DFT results

| formula | space group | theory | remark | formation energy [eV per atom] | lab value |
|---|---|---|---|---|---|
| Zr2Pd2AlSb | I-42d | DFT (PBEsol) | - | -0.79 | - |
| Ru2Si | Fm-3m | RPA@r2SCAN | doubtful: it includes the strain energy of another functional's geometry | -0.01 | - |
| Ga7N5As2 | R3m | hybrid DFT (HSE06) | - | -0.27 | - |
| Mo3Ag | Pm-3n | hybrid DFT (HSE06) | - | 0.53 | - |
| Hf2VNbN4 | P3m1 | rev-vdW-DF2 | doubtful: it includes the strain energy of another functional's geometry | -1.62 | - |
| Au4SnSb | C2/m | hybrid DFT (HSE06) | - | 0.04 | - |
| Co2FeSi | Fm-3m | DFT (r2SCAN) | - | -0.43 | formation enthalpy = -154 kJ/mol, or -0.398 eV/atom (powder, 298 K, high-temperature direct synthesis calorimetry) |
| ordered CuHgScTe0.5S2.5 | P1 | BEEF-vdW | doubtful: it includes the strain energy of another functional's geometry | -0.76 | - |
| ordered Ga0.6Al0.4As0.2Sb0.8 | Imm2 | r2SCAN-L | - | -0.27 | - |
| ScBi2InO6 | R3 | DFT (r2SCAN) | - | -2.04 | - |
| Zr2CrN | P-3m1 | DFT (r2SCAN) | - | -0.77 | - |
| K2ScBiTe4 | P2/m | PET-MAD-S 1.6 (machine-learned potential) | - | -1.12 | - |
| Ti2Rh | I4/mmm | DFT (PBEsol) | - | -0.63 | - |
| MgPb2Sn2S5 | R3m | hybrid DFT (HSE06) | - | -0.64 | - |
| InRuAs | P-62m | TM | - | 0.06 | - |
| HfMoN | P4/nmm | DFT (LDA) | - | -1.46 | - |